First-principles data

r²SCAN+rVV10 gives K₂Na₂O(O₂) (Immm) a total magnetic moment per atom of 0.00 μB/atom.

r²SCAN0 predicts that LiRaF₃ (P4/nmm) has a total magnetic moment per atom of 0.00 μB/atom.

r²SCANh gives Ag₂GeS₃ (Cmc2₁) a total magnetic moment per atom of 0.00 μB/atom.

r2SCAN meta-GGA predicts that Fe₅SiB₂ (I4/mcm) has a total magnetic moment per atom of 1.41 μB/atom. When Fe5SiB2 (I4/mcm) is measured, the net moment is 1.13 μB/atom (at 5 K, from the magnetisation in 5 T, on a polycrystal).

HSE06+D3 gives wulfenite (PbMoO4) (I41/a) a total magnetic moment per atom of 0.00 μB/atom.

DFT (PBEsol) gives PaB₁₂ (Fm3̄m) a total magnetic moment per atom of 0.00 μB/atom.

HSE06 hybrid DFT predicts that B₃O₄NH₂ (C2) has a total magnetic moment per atom of 0.00 μB/atom.

r2SCAN meta-GGA predicts that Cs₃SbO₄ (I4̄3m) has a total magnetic moment per atom of 0.00 μB/atom.

DFT (PBE) predicts that MoBe₂B (R3̄m) has a total magnetic moment per atom of 0.00 μB/atom.

r2SCAN meta-GGA predicts that TlYI4 (P2/c) has a total magnetic moment per atom of 0.00 μB/atom.

r²SCAN+rVV10 gives Rb₂AgAuBr₆ (C2/m) a total magnetic moment per atom of 0.00 μB/atom.

HSE06 hybrid DFT gives NaLi₄CuN₂ (P6/mmm) a total magnetic moment per atom of 0.00 μB/atom.

HSEsol gives K₂HgSnS₄ (I4̄2m) a total magnetic moment per atom of 0.00 μB/atom.

r2SCAN meta-GGA gives KP₄N₇ (Pnma) a total magnetic moment per atom of 0.00 μB/atom.

r2SCAN meta-GGA predicts that CoZr4S8 (Pm) (remark: the magnetic order is undecided) has a total magnetic moment per atom of 0.08 μB/atom.

r²SCAN+U gives Cs₁₃Fe₄O₁₇ (I4) a total magnetic moment per atom of 0.32 μB/atom.

r2SCAN meta-GGA gives PtCu₂Te (I4̄) a total magnetic moment per atom of 0.00 μB/atom.

r2SCAN meta-GGA predicts that NiPtTe₂ (R3̄m) has a total magnetic moment per atom of 0.00 μB/atom.

r2SCAN meta-GGA predicts that AuCdAl (P4/nmm) has a total magnetic moment per atom of 0.00 μB/atom.

r²SCAN+rVV10 gives Be₃O(BO₃)Br (C2) a total magnetic moment per atom of 0.00 μB/atom.

r2SCAN meta-GGA predicts that MgPb₅ (C2/m) has a total magnetic moment per atom of 0.00 μB/atom.

r²SCAN+rVV10 gives Ag₃FeCl₆ (P2₁/c) a total magnetic moment per atom of 0.00 μB/atom.

r²SCAN+rVV10 predicts that HoOI (P4/nmm) (remark: 4f moments left out) has a total magnetic moment per atom of 0.00 μB/atom.

r2SCAN meta-GGA gives chromium dinitride (P6₃/mmc) a total magnetic moment per atom of 0.00 μB/atom.

HSE06+D3 predicts that bismuth selenide iodide (R3m) has a total magnetic moment per atom of 0.00 μB/atom.

r2SCAN meta-GGA predicts that Dy₂Ga₇Ge₅ (P1) (remark: 4f moments left out) has a total magnetic moment per atom of 0.00 μB/atom.

DFT (PBE) predicts that Lu₃Ir₂Ge₃ (Cmcm) has a total magnetic moment per atom of 0.00 μB/atom.

r²SCAN+rVV10 gives Al3O4F (P-1) a total magnetic moment per atom of 0.00 μB/atom.

r²SCAN+rVV10 predicts that ScHS2 (Cmc21) has a total magnetic moment per atom of 0.00 μB/atom.

r2SCAN meta-GGA gives Sr₂TaSbO₆ (I4/m) a total magnetic moment per atom of 0.00 μB/atom.

r2SCAN meta-GGA gives Sr2ScRuO6 (C2/m) a total magnetic moment per atom of 0.00 μB/atom.

r2SCAN meta-GGA gives Y₃Pd₄ (R3̄) a total magnetic moment per atom of 0.00 μB/atom.